Computed values

| formula | symmetry | system | functional | remark | result | measured |
|---|---|---|---|---|---|---|
| BaMnPb2 | I4/mmm | - | MACE-MPA-0 (machine-learned potential) | - | formation energy per atom -0.06 eV per atom | - |
| rhombohedral Zn₄Pd₃Ag | R3̄m, No. 166 | - | PBEsol | - | unit-cell parameter a 5.680 Å; c 12.33 Å; ρ 9.959 g/cm^3; nearest-neighbor distance averaged over all atoms 2.629 Å; shortest Ag–X distance (X in the first shell) 2.629 Å; longest Ag–neighbour distance in the first coordination sphere 2.840 Å | - |
| orthorhombic VWSi₂ | Pmm2, No. 25 | - | PBEsol+SOC | doubtful | mean Fermi speed 3.278 10⁵ m/s | - |
| AgInBi | Imm2 | +1% uniaxial strain along [010] | r2SCAN | - | longest Bi–neighbour distance in the first coordination sphere 3.563 Å; mean transverse normal strain -0.393 % | - |
| hexagonal ordered Hg₀.₅Zn₀.₅S | P6₃mc, No. 186 | - | PET-OMAD-S (machine-learned potential) | - | VRH shear modulus G 22.92 GPa; Young's modulus (Voigt–Reuss–Hill average) 61.55 GPa; elastic modulus C11 90.98 GPa; elastic modulus C12 50.21 GPa; elastic modulus C13 46.12 GPa; elastic modulus C33 125.5 GPa | - |
| hexagonal nickel selenide | P6₃/mmc, No. 194 | - | SevenNet-0 (machine-learned potential) | - | volume per atom 15.4 Å³ per atom | volume = 15.55 Å³/atom (diffraction) |
| orthorhombic CrZr₅N₆ | Pmmm, No. 47 | - | optB88-vdW | - | net magnetic moment μ 0.21 μ_B/atom | - |
| tetragonal RuTiPb₂O₆ | I4/m, No. 87 | under uniaxial strain of +1.6% in the [001] direction | r2SCAN | - | net magnetic moment μ 0.20 μ_B/atom | - |
| KCo2In9 | P6/mmm | - | optB88-vdW | - | formation energy per atom -0.08 eV per atom | - |
| In2GaP2As | Imm2 | - | mBJ | - | calculated band gap Eg 1.55 eV | - |
| cubic titanium orthosilicate | F4̄3m, No. 216 | - | PBEsol | without LO-TO splitting | top zone-centre optical mode 1071 1/cm | - |
| hexagonal ordered Mo₀.₅W₀.₅N | P6̄m2, No. 187 | P6̄m2 ordered phase, 8% dissimilar pairs | SevenNet-l3i5 (machine-learned potential) | - | volume per atom 10.4 Å³ per atom | - |
| tetragonal Zn₅S₂Se₂Te | I4̄m2, No. 119 | under uniaxial strain of +1% in the [001] direction | PBEsol | - | lowest zone-centre optic mode frequency (negative when imaginary) 43.83 1/cm | - |
| trigonal MoNbN₂ | P3̄m1, No. 164 | -4.5% [0001] uniaxial strain, lateral dimensions fixed | PET-OMAD-S (machine-learned potential) | - | energy relative to the unstrained structure 50.37 meV per atom; uniaxial stress σ (positive in tension) -36.55 GPa | - |
| BaPbZr2O6 | Pmm2 | - | LDA | - | longest O–neighbour distance in the first coordination sphere 2.168 Å | - |
| cubic ZnPd₃O₄ | Pm3̄n, No. 223 | - | PBE | - | formation energy per atom -0.53 eV per atom | - |
| rhombohedral MgSnTe₂ | R3̄m, No. 166 | - | PET-OMat-S (machine-learned potential) | - | VRH shear modulus G 23.34 GPa; Young's modulus (Voigt–Reuss–Hill average) 59.14 GPa; elastic modulus C11 71.36 GPa; elastic modulus C12 25.03 GPa; elastic modulus C13 30.39 GPa; elastic modulus C33 66.45 GPa | - |
| trigonal Mn₂Cd₂SeTe₃ | P3m1, No. 156 | - | SevenNet-l3i5 (machine-learned potential) | - | K0 48 GPa | - |
| InGa7Se8 | P3m1 | - | PET-OMAD-S+D3(BJ) (machine-learned potential) | - | formation energy per atom -0.49 eV per atom | - |
| hexagonal manganese sulfide | P6₃/mmc, No. 194 | - | PBEsol | - | net magnetic moment μ 0.00 μ_B/atom | - |
| rhombohedral CoMgO₂ | R3̄m, No. 166 | P = 8 GPa | vdW-DF2 | - | N(EF) 0.673 states/eV per atom; mean Fermi speed 1.297 10⁵ m/s; near-EF spin polarization -100 %; maximum site-projected spin moment 2.561 μB | - |
| tetragonal NbHfO₄ | I4̄m2, No. 119 | - | PBEsol | - | ρ 6.947 g/cm^3; nearest-neighbor distance averaged over all atoms 2.037 Å; unit-cell parameter a 3.974 Å; ⟨dNN⟩ (Nb site, 6-fold coordination) 2.042 Å | - |
| Mg14WGa | Amm2 | - | PBEsol | - | ρ 2.992 g/cm^3; nearest-neighbor distance averaged over all atoms 2.985 Å; unit-cell parameter a 10.05 Å; lattice parameter b 6.089 Å; c 10.77 Å; ⟨dNN⟩ (W site, 12-fold coordination) 3.010 Å | - |
| trigonal MoWS₂Se₂ | P3m1, No. 156 | - | HSE06 | - | calculated band gap Eg 1.26 eV | MoWS2Se2 (alloy, P63/mmc): optical gap = 1.74 eV (nanostructure, UV-Vis absorbance) |
| α-cristobalite SiO2 | P41212 | - | rigid-ion Morse (force field) | - | elastic modulus C44 69.62 GPa; Poisson's ratio (Voigt–Reuss–Hill average) -0.149; longitudinal wave velocity of the polycrystalline aggregate 5.248 km s⁻¹; S-wave velocity of the polycrystalline material 3.944 km s⁻¹; Debye temperature ΘD from the average sound velocity 532.2 K | C44 = 67.2 GPa (single crystal, Brillouin scattering), Poisson's ratio = -0.164 (Hill average of Brillouin-scattering elastic constants), Debye temperature = 475 K (α-cristobalite, calorimetric, low-temperature limit, approximate); SiO2 (amorphous): transverse speed of sound = 3765 m/s (293 K, fused quartz); SiO2 (α-quartz, P3121): longitudinal speed of sound = 6.05 km/s (298 K) |
| orthorhombic titanium monosilicide | Cmmm, No. 65 | +2% isotropic strain within the (001) plane | PBE | - | density of electronic states g(E) within roughly 0.2 eV on either side of the Fermi level 0.604 states/eV per atom; energy relative to the unstrained structure 6.732 meV per atom; mean in-plane stress σ∥ (positive = tensile) 3.746 GPa | - |
| MnSO3F | P21/c | - | PBE+U | - | net magnetic moment μ 0.67 μ_B/atom | - |
| 21R-SiC | R3m | - | GFN1-xTB (tight binding) | - | calculated minimum direct band gap 2.939 eV | SiC (3C, F-43m): smallest direct gap = 6.0 eV (298 K) |
| tetragonal ordered Sc₀.₅In₀.₅N | P4/mmm, No. 123 | under uniaxial strain of -3% in the [110] direction | PW91 | - | energy relative to the unstrained structure 9.379 meV per atom; uniaxial stress σ (positive in tension) -8.369 GPa | - |
| tetragonal PbAl₂SrO₆ | P4/mmm, No. 123 | - | revTPSS | - | density of electronic states g(E) within roughly 0.2 eV on either side of the Fermi level 0.530 states/eV per atom | - |
| trigonal GaIn₃Se₃S | P3m1, No. 156 | - | MACE-MPA-0+D3(BJ) (machine-learned potential) | - | volume per atom 28.2 Å³ per atom | - |
| ordered ReS₁.₅Se₀.₅ | - | sheet | LDA | - | nearest-neighbor distance averaged over all atoms 2.396 Å; distance between the outermost atomic planes 3.411 Å; unit-cell parameter a 3.015 Å; lattice parameter b 5.674 Å; ⟨dNN⟩ (Re site, 6-fold coordination) 2.426 Å | - |